Calculated properties

Formula & Symmetry & System & Theory & Remark & Result & experiment \\
\hline
GeNi$_3$ & P6$_3$/mmc & uniaxially strained by -1.2% along [1-100] & r2SCAN & - & lattice constant a 4.983 Å; lattice constant c 4.052 Å; density 9.402 g/cm³; mean distance to the nearest neighbour 2.482 Å; shortest distance from Ni to its first shell of neighbours 2.480 Å; longest distance from Ni to its first shell of neighbours 2.527 Å & - \\
RbCdGaBr6 & P312 & - & r2SCAN & - & density 3.904 g/cm³; mean distance to the nearest neighbour 2.681 Å; lattice constant a 6.911 Å; lattice constant c 7.681 Å; mean distance from the Ga site to its 6 nearest neighbours 2.558 Å & - \\
Cu$_3$In$_2$O$_6$Sc & P-3m1 & - & r2SCAN & doubtful & hole mass (harmonic mean over directions) 4.992 m_e & - \\
FeMnRu$_4$Ta$_2$ & I4/mmm & - & PET-OMat-S (machine-learned potential) & - & bulk modulus 240 GPa & - \\
AlNZr$_2$ & R-3m & lattice parameters set to Zr$_2$InN values & r²SCAN+rVV10 & - & density of states within about 0.2 eV of the Fermi level 0.391 states/eV per atom; mean Fermi velocity 4.573 10⁵ m/s & - \\
CaCuFTe & P4/nmm & - & LDA & - & volume 17.3 Å³ per atom & - \\
Ti4AsN2S & P-6m2 & - & LDA & - & volume 11.8 Å³ per atom & - \\
Al$_3$As$_6$GaIn$_2$ & C222 & - & r2SCAN & - & formation energy -0.51 eV per atom & - \\
Al$_6$CuPt$_4$Rh & I4/mmm & - & HISS & - & density of states within about 0.4 eV of the Fermi level 0.265 states/eV per atom & - \\
CuSbTe & Pmn2$_1$ & lattice parameters set to NiSbTe values & PBEsol & - & density of states within about 0.2 eV of the Fermi level 0.389 states/eV per atom; Drude plasma energy (mean over directions) 4.697 eV; resistivity times mean free path, ρλ (mean over directions) 16.03 10⁻¹⁶ Ω m² & - \\
K$_3$PS$_3$ & R3m & - & PBEsol & - & formation energy -0.96 eV per atom & - \\
SiTaZr & I4/mmm & - & r2SCAN & - & lowest optical phonon at the zone centre (negative if imaginary) 136.8 cm⁻¹ & - \\
As$_4$B$_2$Ga$_3$N & R3m & - & LDA & - & density of states within about 0.2 eV of the Fermi level 0.073 states/eV per atom & - \\
ordered Ti$_{0.5}$Zr$_{0.5}$SnSb & P4mm & - & LDA (VWN) & - & density of states within about 0.2 eV of the Fermi level 0.499 states/eV per atom & - \\
Al2CS & P-4m2 & - & PET-OMat-S (machine-learned potential) & - & bulk modulus 112 GPa & - \\
GaIrMgTi & F-43m & - & PBEsol+DMFT & - & largest lasting moment of a d shell in the paramagnet 0.052 μB; largest instantaneous moment of a d shell 1.628 μB & - \\
MnFe2 & Cmcm & +2.4% biaxial strain in the (100) plane, other dimensions held & HSE06 & - & computed band gap 0.00 eV & - \\
rhombohedral BaBiO$_3$ & - & uniaxially strained by +1.6% along [0001] & r2SCAN & - & lowest optical phonon at the zone centre (negative if imaginary) -44.17 cm⁻¹ & - \\
TiIrRhAl & I-4m2 & - & HSE12 & - & volume 13.9 Å³ per atom & - \\
monoclinic As$_2$Se$_3$ & P2$_1$/c & uniaxially strained by -3% along [001] & r²SCAN+D3(BJ) & - & lattice constant a 4.422 Å; lattice constant b 10.07 Å; lattice constant c 12.40 Å; density 4.922 g/cm³; mean distance to the nearest neighbour 2.399 Å; shortest distance from As to its first shell of neighbours 2.392 Å & As2Se3 (P21/c): a = 4.284 Å (X-ray diffraction, on the paper's own axes); unstrained As2Se3 (monoclinic, P21/c): density = 4.85 g/cm³ (single crystal, 293 K) \\
ordered Mg$_{0.25}$Cd$_{0.25}$Zn$_{0.5}$Se$_{0.5}$S$_{0.5}$ & C2 & under biaxial strain of -2.25% in the (001) plane, other dimensions fixed & mBJ & - & computed smallest direct gap 3.236 eV & - \\
TaNb2Au6Al3 & Cmmm & - & PET-OMAD-S (machine-learned potential) & - & bulk modulus 161 GPa & - \\
Mo$_2$NiPt & Pmm2 & - & optPBE-vdW & - & formation energy -0.17 eV per atom & - \\
Cu4Ag & C2/m & - & PET-OMat-S (machine-learned potential) & - & volume 13.0 Å³ per atom & - \\
CaGeP2O8 & C2/m & - & TPSSh & - & computed band gap 5.63 eV & - \\
Ca2AsH & P-3m1 & - & B3PW91 & - & computed band gap 1.72 eV & - \\
AuS$_2$ & Pa-3 & - & r2SCAN & - & density of states within about 0.4 eV of the Fermi level 0.412 states/eV per atom & - \\
CuY$_3$Zn$_2$ & P4/mmm & - & PBEsol & - & lowest optical phonon at the zone centre (negative if imaginary) 74.44 cm⁻¹; resistivity from phonons at 300 K (in the basal plane) 64.37 μΩ cm; resistivity from phonons at 300 K (along c) 80.56 μΩ cm; electron-phonon coupling constant λ 0.768; electrons' mean free path at 300 K 2.497 nm & - \\
C$_4$Si$_3$Ti & Pmm2 & - & PBEsol & without LO-TO splitting & highest zone-center phonon frequency 825 cm⁻¹ & - \\
BaCuGe$_3$ & Fmm2 & - & SOGGA11 & - & density of states within about 0.4 eV of the Fermi level 0.270 states/eV per atom & - \\
SSb$_2$Zn & R3m & - & HSE06+D3(BJ) & - & mean electron effective mass 0.24 electron masses & - \\
zinc-blende ZnSe & F-43m & at 0.5 GPa & N12-SX & - & computed smallest direct gap 2.519 eV & ZnSe (zincblende, F-43m) at ambient pressure: band gap = 2.67 eV \\